Within MACE-MPA-0 (machine-learned potential), α-germanium(II) telluride (space group R3m) (+1.5% equibiaxial strain in (0001)) is found to have a lowest zone-centre optic mode frequency (negative when imaginary) of 98.11 cm⁻¹.
GeSi$_2$O$_6$ (space group C2) (+1.5% equibiaxial strain in (001)) was studied in rev-vdW-DF2, where its calculated minimum direct band gap equals 4.611 eV.
Within DFT (r2SCAN), β-gallium monotelluride is found to have a calculated energy gap of 0.37 eV. As measured, GaTe (P63/mmc) has a smallest direct gap of 1.45 eV (film, optical transmission).
Within mBJ, Sn$_2$GeSiO$_8$ (space group Cmm2) is found to have a directionally averaged hole effective mass (harmonic mean) of 1.960 m0.